At the MACE-MPA-0 (machine-learned potential) level, LaTiAl2O6 [I-42m] shows a lowest q = 0 optical phonon frequency ν_opt (minus sign if imaginary) of -238.5 cm-1.

At the MACE-MPA-0 (machine-learned potential) level, orthorhombic cerium nickel silicide CeNiSi2 [Cmcm, no. 63] ((001) plane strained biaxially by -1%) shows a volume per atom of 16.9 Å³/atom.

At the LDA level, NbW2CN2 [P-6m2] (+1.2% uniaxial strain along [0001]) shows an electronic density of states near the Fermi level (within about 0.2 eV) of 0.297 states/eV per atom, a strain energy of 3.384 meV/atom and a uniaxial stress (+ tensile, − compressive) of 9.027 GPa.

At the PBE level, Ge2N2O [Cmc21] shows a highest zone-center phonon frequency of the computed cell of 856.3 cm-1.

According to PBE, 4H-ZnS (starting from the P63mc structure) has a ΔE relative to R3m (form 1) of 0.51 meV/atom.

At the PET-OMat-S (machine-learned potential) level, tetragonal calcium zirconium vanadium oxide Ca2ZrVO6 [P4/mmm, no. 123] shows a volume per atom of 12.9 Å³/atom.

According to SevenNet-l3i5 (machine-learned potential), monoclinic As1 Nb1 O5 [Cc, no. 9] has an E_form of -1.73 eV atom⁻¹.

At the PBEsol level, Ni7AuIn4 [P-6m2] shows an E_form of 0.00 eV atom⁻¹.

At the PBEsol level, cubic SrTiO3 shows a conduction-band effective mass of 0.54 m_e. In the lab, it shows an electron mass of 1.5 mₑ (a cyclotron mass, at a low temperature, by quantum oscillations, on electron-doped single crystals).

At the PBEsol level, In2AlN2Sb [Imm2] shows a volume per atom of 18.8 Å³/atom.

According to PBEsol, Ru9Pt [P-6m2] (-1.5% biaxial strain in the (10-10) plane, other dimensions held) has an electronic density of states near the Fermi level (within about 0.2 eV) of 0.816 states/eV per atom, a strain energy of 16.21 meV/atom and an average in-plane stress (σxx + σyy)/2 (tensile > 0) of -13.40 GPa.

According to r²SCAN, rock-salt LaS has an electronic density of states near the Fermi level (within about 0.2 eV) of 0.553 states/eV per atom, an average electron speed at the Fermi level of 7.242 10⁵ m/s, a Voigt–Reuss–Hill shear modulus of 42.07 GPa, a Hill Young's modulus EH of 108.3 GPa, an elastic stiffness coefficient c11 of 203.5 GPa and an elastic stiffness coefficient c12 of 25.89 GPa.